DFT results

Calculations on a substitutional Sb impurity at the B site (Sb(B)) in w-BN (space group P6₃mc, no. 186) (1 out of 24) with DD-RSH-CAM yield a calculated widest gap near the Fermi level of 4.001 eV and a calculated gap between filled and empty levels of 2.642 eV. When undoped BN (phase not stated) is measured, the band gap is 6.4 eV (300 K, indirect). With HSE06 hybrid DFT, we obtain for neutral antisite Sb on the In sublattice (Sb(In)) (site 2 of 2) in InAl₂Sb₃ (indium aluminum antimonide) (space group Pm, no. 6) (48-atom simulation cell) (remark: doubtful) a calculated widest gap near the Fermi level of 0.568 eV. Calculations on Sn substituting for As (site 2 of 2) in Ti3Ni4As4 (space group I-42m) (1 in 12) with r2SCAN+rVV10 yield a calculated widest gap near the Fermi level of 0.531 eV and a calculated gap between filled and empty levels of 0.055 eV. With revTPSS, we obtain for a neutral Sb monovacancy (V(Sb)) (site 2 of 4) in a sheet of Sb₄SSeTe₄ (20-atom simulation cell) a calculated widest gap near the Fermi level of 0.735 eV and a calculated gap between filled and empty levels of 0.000 eV. Calculations on a substitutional Cl impurity at the S site (Cl(S)) in CsAcS₂ (cesium actinium sulfide) (space group R3̄m, no. 166) (1 out of 14) with HSE06 hybrid DFT yield a calculated widest gap near the Fermi level of 3.546 eV and a calculated gap between filled and empty levels of 0.000 eV. With DD-r2SCANH, we obtain for a substitutional P impurity at the As site (P(As)) in Na₃AlAs₂ (sodium aluminum arsenide) (space group Ibam, no. 72) (1 out of 16) a calculated widest gap near the Fermi level of 2.199 eV and a calculated gap between filled and empty levels of 2.199 eV. Calculations on a substitutional As impurity at the P site (As(P)) (2-fold site) in AlSiP₃ (space group Pnma, no. 62) (1 out of 24) with TPSS yield a calculated widest gap near the Fermi level of 0.383 eV and a calculated gap between filled and empty levels of 0.383 eV. Calculations on Rb₂As₂SSe₃ (space group P1, no. 1) with HSE06 hybrid DFT yield a calculated widest gap near the Fermi level of 2.313 eV and a calculated gap between filled and empty levels of 2.313 eV. Calculations on a substitutional In impurity at the Ge site (In(Ge)) in Na₂GeHfSe₄ (space group P2/m, no. 10) (1 out of 4) with HSE12 yield a calculated widest gap near the Fermi level of 1.160 eV and a calculated gap between filled and empty levels of 0.000 eV. Calculations on Fr₂NaRhF₆ (francium sodium rhodium fluoride) (space group Fm3̄m, no. 225) with DFT (PBEsol) yield a calculated widest gap near the Fermi level of 1.867 eV and a calculated gap between filled and empty levels of 1.867 eV. Calculations on Cl substituting for F (site 1 of 2) in Rb3SbF6 (space group R3) (1 in 24) with r2SCAN meta-GGA yield a calculated widest gap near the Fermi level of 4.522 eV and a calculated gap between filled and empty levels of 4.522 eV. Calculations on a neutral Se monovacancy (V(Se)) (site 4 of 5) in a sheet of Zr₄SnSe₁₀ (zirconium tin selenide) (30-atom simulation cell) with HSE06 hybrid DFT yield a calculated widest gap near the Fermi level of 1.269 eV and a calculated gap between filled and empty levels of 1.269 eV. Calculations on a neutral O vacancy (next to 3 Sc and 3 Zn) in Sc2Zn2O5 (space group P-3m1) (36-atom cell) with r2SCAN meta-GGA yield a calculated widest gap near the Fermi level of 2.070 eV and a calculated gap between filled and empty levels of 2.070 eV. With HISS, we obtain for a substitutional Zn impurity at the Cd site (Zn(Cd)) (site 4 of 7) in Cd₇Se₂Te₅ (space group R3m, no. 160) (1 out of 21) a calculated widest gap near the Fermi level of 1.385 eV and a calculated gap between filled and empty levels of 1.385 eV. In experiments on Cd7Se2Te5 (alloy, F-43m), the band gap is 1.39 eV (film, 295 K, band-edge). Calculations on Na₂CdGeSe₄ (space group I4̄, no. 82) with DSH yield a calculated widest gap near the Fermi level of 3.236 eV and a calculated gap between filled and empty levels of 3.236 eV. With B1WC, we obtain for substitutional P (P(C)) (site 1 of 2) in C (space group R3̄m, no. 166) (1 out of 64) (remark: doubtful) a calculated widest gap near the Fermi level of 0.486 eV and a calculated gap between filled and empty levels of 0.486 eV. Experiment gives undoped C (diamond, Fd-3m) a band gap of 5.4 eV (300 K). Calculations on Mg substituting for Sr (8-fold site) in Sr3WO6 (space group P21/c) (16.7% Mg) with DD-RSH-CAM yield a calculated widest gap near the Fermi level of 6.087 eV and a calculated gap between filled and empty levels of 6.087 eV. Calculations on a substitutional Ru impurity at the Bi site (Ru(Bi)) in monoclinic Ba₂BiTaO₆ (1 out of 4) with B3LYP yield a calculated widest gap near the Fermi level of 2.166 eV, a calculated gap between filled and empty levels of 2.166 eV, a net spin moment of the cell of 1 μB and a largest spin moment on one atom of 0.691 μB. Experiment gives Ba2BiTaO6 (R-3) a band gap of 3.2 eV (film, 40 nm, optical absorption). Calculations on ScGaO3 (space group P63/mmc) with DFT (PBEsol) yield a calculated widest gap near the Fermi level of 2.111 eV and a calculated gap between filled and empty levels of 2.111 eV. Calculations on Bi substituting for Sb (site 1 of 2) in Al5As3Sb2 (space group Cm) (1 in 6) with revTPSS yield a calculated widest gap near the Fermi level of 0.974 eV and a calculated gap between filled and empty levels of 0.974 eV. With HSE06 hybrid DFT, we obtain for a substitutional N impurity at the S site (N(S)) in Ba₂Se₃S (space group P1, no. 1) (doped with 16.7% nitrogen) a calculated widest gap near the Fermi level of 1.503 eV, a calculated gap between filled and empty levels of 1.503 eV, a net spin moment of the cell of 1 μB and a largest spin moment on one atom of 0.571 μB. With HSE06 hybrid DFT, we obtain for Cu2HgSnTe4 (space group I-42m) (remark: doubtful) a calculated widest gap near the Fermi level of 0.436 eV and a calculated gap between filled and empty levels of 0.436 eV. With HSE03, we obtain for HfGeO4 (space group I41/a) a calculated widest gap near the Fermi level of 5.950 eV and a calculated gap between filled and empty levels of 5.950 eV. Calculations on FeSi-type RuSi (space group P213) with HSEsol yield a calculated widest gap near the Fermi level of 0.754 eV and a calculated gap between filled and empty levels of 0.754 eV. Experiment gives it a band gap of 0.31 eV (activated resistivity).